| Crystal | Space group | System | Functional | Remark | Result | experiment |
|---|---|---|---|---|---|---|
| WSeTe | - | 2D form | optB86b-vdW | doubtful | CBM depth below vacuum 4.02 eV | - |
| monoclinic Pd2SiGe | P2_1/c, no. 14 | periodic 2/2 multilayer | PET-OMAD-S (machine-learned potential) | - | average volume per atom 15.2 Å³/atom | - |
| CsSnCl2Br | P4/mmm | - | r²SCAN | - | volumetric mass density 3.677 g/cm^3; average nearest-neighbor distance ⟨dNN⟩ 3.044 Å; a-axis lattice constant 5.569 Å; cell length c 5.860 Å; mean interatomic distance between chlorine and its 2 nearest neighbouring atoms 2.785 Å | - |
| tetragonal CoNiGe4 | P4/mmm, no. 123 | - | PW91 | - | mean density of states in a window of roughly ±0.4 eV centred on EF 0.390 states/eV per atom | - |
| tetragonal Al2SbAs | P-4m2, no. 115 | periodic 1/1 multilayer | PBE | - | shear sound speed (polycrystalline) 2.932 km s⁻¹; θD^el 324.1 K | - |
| In2Al2SbAs2P | Pmm2 | 3 + 3 superlattice | SevenNet-0 (machine-learned potential) | - | E_f -0.30 eV per atom | - |
| wurtzite indium(III) nitride | - | - | PBE | - | calculated energy gap 0.00 eV | band gap = 0.7 eV (photoluminescence) |
| Bi2SeTe2 | - | 2D form | revPBE+D3(BJ) | doubtful | ionization energy 5.60 eV | - |
| tetragonal V6NiSi | P-4m2, no. 115 | periodic 2/2 multilayer | MACE-MPA-0 (machine-learned potential) | - | modulus of rigidity (Hill average) 80.46 GPa; Hill Young's modulus EH 207.8 GPa; Poisson's ratio (Hill) 0.291; polycrystalline longitudinal sound velocity 6.504 km s⁻¹; shear sound speed (polycrystalline) 3.529 km s⁻¹; θD^el 503.7 K | - |
| monoclinic Cd2Hg2S2TeSe | Pm, no. 6 | periodic 1/1 multilayer | PET-MAD-S 1.6 (machine-learned potential) | - | bulk modulus K 48 GPa | - |
| orthorhombic YTiC4 | Pmmm, no. 47 | - | MS2 | doubtful: it includes the strain energy of another functional's geometry | E_f 0.15 eV per atom | - |
| cubic strontium zirconium oxide | - | - | LDA | - | calculated energy gap 3.18 eV | - |
| orthorhombic GeS2 (germanium(IV) sulfide) | Ibam, no. 72 | - | LDA | - | E_f -0.38 eV per atom | GeS2 (phase not stated): formation enthalpy = -125.4 kJ/mol, or -0.4332 eV/atom (298 K) |
| trigonal Li2FeO2 | P-3m1, no. 164 | - | PET-OMat-S (machine-learned potential) | - | average volume per atom 9.1 Å³/atom | - |
| LuTlPI | - | sheet, two layers, parallel, Tl over I | vdW-DF-cx | doubtful | CBM depth below vacuum 4.03 eV | - |
| C15 HfCo2 | Fd-3m, no. 227 | - | PBEsol | - | mean density of states in a window of roughly ±0.4 eV centred on EF 1.287 states/eV per atom; spin polarization near the Fermi level -34.41 %; maximum spin magnetic moment on a single atom 0.684 Bohr magnetons | - |
| monoclinic PdPtGe2 | P2_1/c, no. 14 | periodic 2/2 multilayer | PBE | - | mean interatomic distance between palladium and its 10 nearest neighbouring atoms 2.767 Å; mean interatomic distance between platinum and its 10 nearest neighbouring atoms 2.770 Å | - |
| trigonal Ru2Cu | P-3m1, no. 164 | - | PET-OMat-S (machine-learned potential) | - | E_f 0.20 eV per atom | - |
| orthorhombic Cu2ClBr | Pmc2_1, no. 26 | - | PET-OMat-S (machine-learned potential) | - | E_f -0.43 eV per atom | - |
| rhombohedral InAlSb2 | R3m, no. 160 | - | r²SCAN | - | volumetric mass density 4.957 g/cm^3; average nearest-neighbor distance ⟨dNN⟩ 2.715 Å; a-axis lattice constant 4.501 Å; cell length c 22.07 Å; mean interatomic distance between aluminum and its 4 nearest neighbouring atoms 2.712 Å | - |
| hexagonal CrSiMo2N4 | P-6m2, no. 187 | periodic 1/1 multilayer | PW91 | - | mean density of states in a window of roughly ±0.4 eV centred on EF 0.486 states/eV per atom | - |
| orthorhombic TiGeO4 | Pmma, no. 51 | periodic 2/2 multilayer | PET-MAD-S 1.6 (machine-learned potential) | - | average volume per atom 10.9 Å³/atom | - |
| monoclinic Na2Bi2S3Te | Cm, no. 8 | - | PBE | - | hole effective mass mh* harmonically averaged over directions 0.726 m_e | - |
| TaS2 | - | sheet, two layers, turned 180°, S over a hollow | PBE+D3(BJ) | - | vacuum work function 5.93 eV | - |
| hexagonal Fe4Sb2TeSe | P-6m2, no. 187 | periodic 1/1 multilayer | LDA | - | mean density of states in a window of roughly ±0.4 eV centred on EF 1.005 states/eV per atom; spin polarization near the Fermi level -29.95 %; maximum spin magnetic moment on a single atom 1.510 Bohr magnetons | - |
| trigonal Mg2AuAgZnCd | P3m1, no. 156 | periodic 2/2 multilayer | PBE | - | volumetric mass density 7.798 g/cm^3; average nearest-neighbor distance ⟨dNN⟩ 2.791 Å; a-axis lattice constant 4.672 Å; cell length c 11.97 Å; mean interatomic distance between zinc and its 11 nearest neighbouring atoms 2.926 Å; mean interatomic distance between cadmium and its 11 nearest neighbouring atoms 3.008 Å | - |
| GeSiO4 | Pmn21 | - | PBEsol | - | volumetric mass density 5.307 g/cm^3; average nearest-neighbor distance ⟨dNN⟩ 1.811 Å; a-axis lattice constant 2.779 Å; cell length b 8.638 Å; cell length c 4.294 Å; mean interatomic distance between germanium and its 6 nearest neighbouring atoms 1.876 Å | - |
| ZrSSe | - | sheet, two layers, turned 180°, Se over Zr | PBE | doubtful | CBM depth below vacuum 5.32 eV | - |
| rhombohedral Mg2SeSO2 | R3m, no. 160 | periodic 2/2 multilayer | PBEsol | - | average volume per atom 15.3 Å³/atom | - |
| cubic Cs2CdPbF6 | Fm-3m, no. 225 | periodic 1/1 multilayer | PW91 | doubtful: it includes the strain energy of another functional's geometry | E_f -2.50 eV per atom | - |
| tetragonal AlInB2Sb4 | P-4m2, no. 115 | periodic 1/1 multilayer | PBEsol | - | E_f 0.36 eV per atom | - |
| orthorhombic Y2TlInO2Se2 | Pmm2, no. 25 | periodic 1/1 multilayer | PBE | - | average volume per atom 29.1 Å³/atom | - |